CaIn$_{2}$P$_{2}$ in P6$_{3}$/mmc, (11$\bar{2}$0) slab, t$_{film}$ = 4.0 Å
functional: GGA-PBEsol
calculated band gap: 0.64 eV

In2AlGaSb4 in Pm
functional: GGA-PBEsol
calculated band gap: 0.00 eV

ScGaAl2O6 in Cm
functional: GGA-PBE
calculated band gap: 3.76 eV

TaPO$_{5}$ in P4/nmm
functional: GGA-PBE
calculated band gap: 3.91 eV

In$_{6}$P$_{3}$Sb$_{2}$As in Cm, (010) slab, t$_{film}$ = 13.0 Å
functional: GGA-PBEsol
calculated band gap: 0.64 eV

K5CuSb2 in R-3m
functional: PBE+D3(BJ)
calculated band gap: 0.99 eV

yttrium monoaluminate (YAlO$_{3}$) in R$\bar{3}$c, (11$\bar{2}$0) slab, t$_{film}$ = 10.6 Å
functional: PBE0@PBE
calculated band gap: 6.38 eV

Ge$_{2}$SiN$_{4}$ in P2$_{1}$/m, (010) slab, t$_{film}$ = 4.6 Å
functional: HSE06@PBE
calculated band gap: 1.59 eV

MgLa$_{2}$TiO$_{6}$ in R$\bar{3}$
functional: GGA-PBEsol
calculated band gap: 3.28 eV

B1 zinc monoxide
functional: r²SCAN
calculated band gap: 1.51 eV
experiment: ZnO (wurtzite, P63mc): band gap = 3.2 eV

SnSSe in Cm, two-dimensional structure, 2-layer-thick film
functional: LDA
calculated band gap: 0.75 eV
experiment: SnSSe (alloy, P-3m1): band gap = 1.59 eV (nanostructure, diffuse reflectance)

hexagonal close-packed metallic silver, (11$\bar{2}$0) slab, t$_{film}$ = 7.2 Å
functional: SCC-DFTB (tight binding)
calculated band gap: 0.00 eV
experiment: bulk Ag (phase not stated): band gap = 0 eV (a metal, no gap)